r2SCAN+SOC gives rhombohedral HfCu3Se3S [#160] an enthalpy of formation of -0.7 eV per atom.

r2SCAN predicts that cubic TiTa2Mo [#216] has an e-ph coupling constant of 1.391 and an electron mean free path λ (300 K) of 1.794 nm.

SCAN predicts that hexagonal Mo3Rh2Co [#187] (at 4 GPa) has a net spin moment of 0.2 μB per atom.

HSE12s gives PbSnSeTe [Amm2] (+2% biaxial strain in the (010) plane) a computed direct band gap of 0.793 eV.

HSE06 predicts that rhombohedral CoI3 [#148] (at 4.5 GPa) has a computed direct band gap of 1.583 eV.

PET-OMat-S (machine-learned potential) gives PtAuBi3 [P21/m] (remark: without LO-TO splitting) a highest Γ-point phonon frequency of 126 cm⁻¹.

PET-OMat-S (machine-learned potential) predicts that trigonal Al2Tl2SSe3 [#156] (-2% biaxial strain in the (0001) plane) has a volume per atom of 23 Å3/atom.

r2SCAN predicts that Ba2AuO2Cl [R-3m] has a low-frequency dielectric constant of 9.

r2SCAN+D3(BJ)-ATM gives Al5As2P3 [R3m] a ⟨ε∞⟩ of 7.660, a static refractive index n(0) averaged over directions of 2.768 and a ne − no of 0.000.

HSE06 gives Cu2In [C2/c] (+2.4% biaxial strain in the (010) plane) a density of states N(E) averaged over approximately EF ± 0.2 eV of 0.248 states/eV per atom, an E(ε) − E(0) of 6.929 meV/atom and a mean in-plane normal stress in the tension-positive convention of 3.052 GPa.

BEEF-vdW gives orthorhombic Ti2Pd2LiAg [#38] a density of states N(E) averaged over approximately EF ± 0.2 eV of 0.861 states/eV per atom.

PET-OMat-S (machine-learned potential) gives tetragonal Sr2HfS4 [#139] (remark: without LO-TO splitting) a highest Γ-point phonon frequency of 375 cm⁻¹.

B3LYP predicts that orthorhombic Cs2Pb2I3Cl2Br [#38] (remark: doubtful: it includes the strain energy of another functional's geometry) has a ΔE_mix vs. Amm2 Cs2Pb2Cl5Br and Amm2 Cs2Pb2I5Br of 7.829 meV/atom.

PET-OMAD-S (machine-learned potential) predicts that orthorhombic Ta2NbAsB2 [#38] (remark: without LO-TO splitting) has a highest Γ-point phonon frequency of 553 cm⁻¹.

optPBE-vdW predicts that monoclinic CrAuTe4 [#10] (remark: not the ground state) has a net spin moment of 0.5 μB per atom.

r2SCAN gives Mg3HgSe4 [R-3m] a volume per atom of 21 Å3/atom.

PBEsol predicts that trigonal Sn2SiC [#156] has a computed energy band gap of 0.0 eV.

r2SCAN+D3(BJ)-ATM predicts that hexagonal zinc metatitanate (+2.25% uniaxial strain along [0001]) has an E(ε) − E(0) of 3.573 meV/atom and a longitudinal stress in uniaxial tension (+) or compression (−) of 4.978 GPa.

optB88-vdW predicts that Ti2Te [P63/mmc] has a lowest zone-centre optic mode frequency (negative when imaginary) of 72.93 cm⁻¹.

r2SCAN gives trigonal Ta3C2 [#164] a volume per atom of 13 Å3/atom.

Experiment gives InN (F-43m) a band gap of 0.61 eV (zincblende, direct). HSEsol gives InN [F-43m] a computed energy band gap of 0.4 eV.

r2SCAN gives CuCoS2 [P21/m] a crystal density of 4.836 g/cc, an average nearest-neighbour interatomic distance of 2.172 Å, an a-axis length of 5.817 Å, a unit-cell edge length b of 3.355 Å, a c-axis length of 6.849 Å and a mean Co–neighbor distance (6 nearest neighbors) of 2.255 Å.

SevenNet-0+D3(BJ) (machine-learned potential) gives rhombohedral CS14 [#166] (at 6 GPa) (remark: without LO-TO splitting) a highest Γ-point phonon frequency of 1365 cm⁻¹.

PBEsol predicts that trigonal LaYGa2Zn2 [#164] has a lowest zone-centre optic mode frequency (negative when imaginary) of -71.32 cm⁻¹.

Experimentally, GeO2 (P42/mnm) has an electronic permittivity of 4.1 (in the basal plane). Experimentally, GeO2 (phase not stated) has a refractive index of 2.016 (at 589 nm, 6-coordinate polymorph). PBEsol gives orthorhombic germanium(IV) oxide (GeO2) [#33] a lowest zone-centre optic mode frequency (negative when imaginary) of 85.05 cm⁻¹, a ⟨ε∞⟩ of 2.884 and a static refractive index n(0) averaged over directions of 1.698.

rVV10 gives trigonal TaZr2Se6 [#164] a lowest zone-centre optic mode frequency (negative when imaginary) of 21.25 cm⁻¹.

PET-MAD-S 1.6 (machine-learned potential) predicts that trigonal Li2HfP2 [#164] has a C44 of 58.73 GPa, a VRH Poisson's ratio of 0.179, an isotropic aggregate VP of 5.351 km s⁻¹, a polycrystalline shear wave velocity of 3.345 km s⁻¹ and a θD from the mean sound velocity of 428.9 K.

r2SCAN predicts that Hf2TaNbGe2 [Immm] (+3% shear strain between [001] and [010]) has a density of states N(E) averaged over approximately EF ± 0.2 eV of 0.409 states/eV per atom, an E(ε) − E(0) of 4.260 meV/atom and a τ_shear of 2.486 GPa.

PBEsol gives CsK4CuO2Se [P4/mmm] (-1.5% uniaxial strain along [001]) (remark: doubtful) a ⟨ε∞⟩ of 3.487 and a static refractive index n(0) averaged over directions of 1.867.

HSE06 predicts that hexagonal HfZrVN3 [#186] has a density of states N(E) averaged over approximately EF ± 0.4 eV of 0.189 states/eV per atom.

HSE06 predicts that rhombohedral BaSrIrGa [#160] has a density of states N(E) averaged over approximately EF ± 0.2 eV of 0.675 states/eV per atom and a mean magnitude of the group velocity on the Fermi surface of 3.353 10⁵ m/s.

GFN1-xTB (tight binding) predicts that In7AlP8 [R3m] has a volume per atom of 26 Å3/atom.